trigonal BaMgBiH (barium magnesium bismuth hydride) (space group P3m1, no. 156) / hybrid DFT (HSE06) / volume 26.7 Å³ per atom
trigonal ReSn₂S₂Se₄ (space group P3m1, no. 156) / r2SCAN+rVV10 / bulk modulus 31 GPa
GaAl2P2N (space group Imm2) / DFT (LDA) / bulk modulus 115 GPa
tetragonal ordered Mg₀.₅Zn₀.₅O (space group P4̄m2, no. 115), at p = 4.5 GPa / QSGW / calculated band gap 5.70 eV [measured: Mg0.5Zn0.5O (alloy): band gap 4.5 eV (film, metastable solid solution)]
γ-nitrogen (N), at p = 2 GPa / HSE06+D3 (remark: doubtful: two programs disagree under rVV10) / volume 16.6 Å³ per atom
TiSe2 (space group P21/c) / LAK / calculated smallest direct gap 0.501 eV [measured: TiSe2 (P-3c1): band gap 0.15 eV (film, 1 layer, 10 K, ARPES)]
Sc2SeS (space group R3m) / DFT (PBEsol) / volume 18.3 Å³ per atom
tetragonal TiVGe (titanium vanadium germanide) (space group I4/mmm, no. 139) / MACE-MPA-0 (machine-learned potential) / volume 15.1 Å³ per atom